TaHfB2 in Amm2 by MS-B86bl → near-Fermi-level density of states (DOS, window half-width ≈ 0.2 eV) 0.302 states/eV per atom, Fermi-surface average of vF 5.884 10⁵ m/s
NbZr in Pm-3m by r2SCAN+SOC → near-Fermi-level density of states (DOS, window half-width ≈ 0.2 eV) 1.888 states/eV per atom
Pd3TeSe5 in R3 by r2SCAN+D3(BJ) → near-Fermi-level density of states (DOS, window half-width ≈ 0.2 eV) 0.401 states/eV per atom
yttrium nickel borocarbide in I4/mmm, +2.4% biaxial strain parallel to (100), zero out-of-plane strain by r2SCAN+rVV10 → near-Fermi-level density of states (DOS, window half-width ≈ 0.2 eV) 0.531 states/eV per atom
TaIrRhZn in I-4m2, -0.75% uniaxial strain along [001] by DFT-PBEsol → near-Fermi-level density of states (DOS, window half-width ≈ 0.2 eV) 0.286 states/eV per atom, Fermi-surface average of vF 7.127 10⁵ m/s, energy relative to the unstrained structure 0.339 meV atom⁻¹, uniaxial tensile stress (negative in compression) -1.285 GPa
Zr3Zn in P63/mmc, lattice fixed to that of MgZr3 by hybrid DFT (HSE06) (remark: doubtful: the average over energy may be far from the value at the Fermi level itself, and can even change the other way) → near-Fermi-level density of states (DOS, window half-width ≈ 0.2 eV) 1.209 states/eV per atom
AuCa2B in R3m, lattice fixed to that of Ca2IrB by mBEEF → near-Fermi-level density of states (DOS, window half-width ≈ 0.2 eV) 0.675 states/eV per atom
Ta3Pd2 in I4/mmm, +2% biaxial strain in the (001) plane, other dimensions held by hybrid DFT (HSE06) → near-Fermi-level density of states (DOS, window half-width ≈ 0.2 eV) 0.559 states/eV per atom, energy relative to the unstrained structure 19.65 meV atom⁻¹, average in-plane stress (tensile positive) 8.928 GPa
YMgCa2 in P4mm by HISS+SOC → near-Fermi-level density of states (DOS, window half-width ≈ 0.2 eV) 1.060 states/eV per atom, Fermi-surface average of vF 2.924 10⁵ m/s
Ru2VMg in P4/mmm by optB88-vdW → near-Fermi-level density of states (DOS, window half-width ≈ 0.2 eV) 0.632 states/eV per atom, Fermi-surface average of vF 3.996 10⁵ m/s
Al2Ga3Sc in P-3m1 by r2SCAN-L → near-Fermi-level density of states (DOS, window half-width ≈ 0.2 eV) 0.235 states/eV per atom
Hf2TiCN2 in I4/mmm, on the lattice of Hf2ZrCN2 by DFT (LDA) → near-Fermi-level density of states (DOS, window half-width ≈ 0.2 eV) 0.304 states/eV per atom
GaCu6Hf in P4/mmm, lattice fixed to that of HfRh6Ga by DFT-PBEsol → near-Fermi-level density of states (DOS, window half-width ≈ 0.2 eV) 0.619 states/eV per atom
YAu5 in F-43m by DFT-PBEsol → near-Fermi-level density of states (DOS, window half-width ≈ 0.2 eV) 0.515 states/eV per atom, Hill-averaged shear modulus GH 37.12 GPa, aggregate Young's modulus Y (VRH) 102.6 GPa, C11 186.6 GPa, C12 124.4 GPa, C44 41.77 GPa
ZrSc2N3 in Immm, -1% uniaxial strain parallel to [010] by DFT-PBEsol → near-Fermi-level density of states (DOS, window half-width ≈ 0.2 eV) 0.184 states/eV per atom, energy relative to the unstrained structure 1.687 meV atom⁻¹, uniaxial tensile stress (negative in compression) -4.877 GPa
GaPt3 in Pm-3m, lattice fixed to that of Pt3Pb by DFT (LDA) → near-Fermi-level density of states (DOS, window half-width ≈ 0.2 eV) 0.816 states/eV per atom, Fermi-surface average of vF 3.026 10⁵ m/s
Cu2GeSTe2 in Imm2, +3% uniaxial strain parallel to [001] by DFT-PBEsol → near-Fermi-level density of states (DOS, window half-width ≈ 0.2 eV) 0.264 states/eV per atom, energy relative to the unstrained structure 2.130 meV atom⁻¹, uniaxial tensile stress (negative in compression) 1.032 GPa
Zn3BaSi in I4mm by PBEsol+SOC → near-Fermi-level density of states (DOS, window half-width ≈ 0.2 eV) 0.410 states/eV per atom
CaGe2Zn2 in I4/mmm by vdW-DF2 → near-Fermi-level density of states (DOS, window half-width ≈ 0.2 eV) 0.375 states/eV per atom
L10 iron platinum, lattice fixed to that of RuPt by r2SCAN+SOC → near-Fermi-level density of states (DOS, window half-width ≈ 0.2 eV) 0.614 states/eV per atom, largest atomic spin magnetic moment 3.259 Bohr magnetons, maximum magnitude of the site-projected orbital moment 0.065 Bohr magnetons [experiment: FePt (P4/mmm): ordered moment 2.8 μB (for Fe, by neutron diffraction, on a bulk sample)]
ordered Sn0.125Ge0.625Si0.25 in Cmm2, (001)-plane biaxial strain: +3% by DFT-PBEsol → near-Fermi-level density of states (DOS, window half-width ≈ 0.2 eV) 0.043 states/eV per atom, energy relative to the unstrained structure 15.05 meV atom⁻¹, average in-plane stress (tensile positive) 3.276 GPa
rhenium diboride in R-3m, +1.6% biaxial strain parallel to (10-10), zero out-of-plane strain by DFT (LDA) → near-Fermi-level density of states (DOS, window half-width ≈ 0.2 eV) 0.300 states/eV per atom
Al3CuLa2 in P3m1 by hybrid DFT (HSE06) → near-Fermi-level density of states (DOS, window half-width ≈ 0.2 eV) 0.453 states/eV per atom
Zn2Nb in I4/mmm by r2SCAN+rVV10 → near-Fermi-level density of states (DOS, window half-width ≈ 0.2 eV) 0.280 states/eV per atom, Fermi-surface average of vF 7.174 10⁵ m/s